Calculated properties

According to PET-MAD-S 1.6 (machine-learned potential), GaCuPCl (R3m) (+1.5% uniaxial strain along [0001]) has a strain-induced change in total energy of 1.379 meV/atom and an applied uniaxial stress (σ > 0 for tension) of 1.506 GPa.
At the PBE level, HfSiC$_2$ (P3m1) shows an enthalpy of formation of -0.11 eV per atom.
According to PET-OMat-S (machine-learned potential), PbMgLi$_2$Ge$_2$ (R3m) has an enthalpy of formation of -0.16 eV per atom.
According to optB88-vdW, AgYCs$_2$Cl$_6$ (P4/mmm) (P4/mmm order with 33% unlike pairs) has a calculated bandgap of 0.24 eV.
At the PET-MAD-S 1.6+D3(BJ) (machine-learned potential) level, cinnabar-type HgSe (+0.75% biaxial strain in the (0001) plane) shows an average volume per atom of 27.0 Å3/atom. When unstrained HgSe (F-43m) is measured, the volume is 28.15 Å³/atom (diffraction).
According to PBEsol, Ga$_2$RuMn (P4/mmm) has an a-axis lattice constant of 2.988 Å, a lattice constant c of 5.907 Å, a crystal density of 9.302 g/cc and a mean nearest-neighbor separation of 2.569 Å.
According to r2SCAN+D3(BJ), trigonal In4S2SeTe (P3m1, #156) (remark: doubtful: it includes the strain energy of another functional's geometry) has an enthalpy of formation of -0.63 eV per atom.
According to PBEsol, CaSe$_3$ (Pmm2) has an average volume per atom of 25.4 Å3/atom.
At the PBE level, TiHfI$_8$ (P2) (+1% uniaxial strain along [100], other dimensions held) (remark: doubtful) shows a conduction-band effective mass of 2.36 m0.
According to PBE+U, tetragonal PbTiO3 (P4mm) has a c$_{33}$ of 38.42 GPa, a c$_{44}$ of 36.78 GPa, a Voigt-Reuss-Hill Poisson ratio ν$_{VRH}$ of 0.240, a longitudinal sound velocity v$_l$ (polycrystalline) of 3.931 km s⁻¹, a speed of sound (shear waves, polycrystal) of 2.300 km s⁻¹ and a Debye temperature from elastic constants of 314.5 K. Measurements on it find a C33 of 66 GPa (tetragonal), a C44 of 71 GPa (single crystal, Brillouin scattering), a Poisson's ratio of 0.2 (perovskite, ceramic, approximate) and a Debye temperature of 337 K (polycrystal, calorimetric, specific heat).
According to mBJ, SnHfGe$_2$O$_8$ (I-4) has a calculated bandgap of 4.04 eV.
At the PBE+D3(BJ) level, PbTiCl6 (R3) shows a lowest ω$_{opt}$(Γ) (< 0 if imaginary) of 33.84 1/cm, an average high-frequency dielectric constant of 4.486 and a static refractive index n(0) averaged over directions of 2.118.
At the PBEsol level, RuIr (R-3m) (+2.4% shear strain between [0001] and [1-100]) shows a calculated bandgap of 0.00 eV.
According to HSE06@PBE, Rb5LiSe3 (P-62m) (at 2 GPa) has a calculated direct gap E$_g$,dir of 2.214 eV.
At the PET-OMAD-S (machine-learned potential) level, TiN (P6$_3$/mmc) shows an average volume per atom of 9.6 Å3/atom. In the lab, TiN (Fm-3m) shows a volume of 9.49 Å³/atom (diffraction).
At the LDA level, LiNa$_3$Br$_4$ (P-43m) shows a conduction-band effective mass of 0.37 m0.
According to rSCAN, TaW$_5$ (Cmmm) has an average DOS within approximately ±0.2 eV of the Fermi level of 0.373 states/eV per atom.
According to MACE-MPA-0+D3(BJ) (machine-learned potential), GaInSeTe (R3m) has a VRH shear modulus G of 15.65 GPa, a polycrystalline Young's modulus (Hill) of 39.97 GPa, a c$_{11}$ of 68.70 GPa, a c$_{12}$ of 23.41 GPa, a c$_{13}$ of 13.36 GPa and a c$_{33}$ of 41.79 GPa.
According to WC, Y2Sc3AlN6 (Cm) (remark: doubtful: the gap is so narrow that the bands may be inverted) has a conduction-band effective mass of 0.19 m0.
At the GFN1-xTB (tight binding) level, ReMo$_2$TiS$_8$ (Imm2) (remark: doubtful: it relaxed to a cell whose proportions differ from the given one's by over 8%; without LO-TO splitting) shows a highest optical phonon frequency at Γ of 406 1/cm.
According to PET-OMat-S (machine-learned potential), hexagonal ZnTe (P6$_3$mc) (remark: without LO-TO splitting) has a highest optical phonon frequency at Γ of 171 1/cm. In experiments on ZnTe (zinc blende, F-43m), the highest zone-centre phonon is 177 cm⁻¹ (single crystal, 300 K, off-resonance Raman).
At the PBE level, GaInPSb (R3m) (-2.4% uniaxial strain along [0001]) shows an average DOS within approximately ±0.2 eV of the Fermi level of 0.139 states/eV per atom.
At the r2SCAN level, InAlAg$_2$Te$_4$ (I-4) (-1.6% biaxial strain in the (001) plane) shows an a-axis lattice constant of 6.339 Å, a lattice constant c of 12.74 Å, a crystal density of 5.632 g/cc, a mean nearest-neighbor separation of 2.691 Å, a shortest Al–neighbor distance in the first coordination shell of 2.631 Å and a maximum distance from Al to its first-shell neighbors of 2.631 Å.
According to r2SCAN+D3(BJ), t-Se (+0.5% biaxial strain in the (0001) plane) (remark: doubtful) has an a-axis lattice constant of 4.338 Å. In the lab, unstrained Se (gray (hexagonal), P3121) shows a = 4.36, c = 4.95 Å.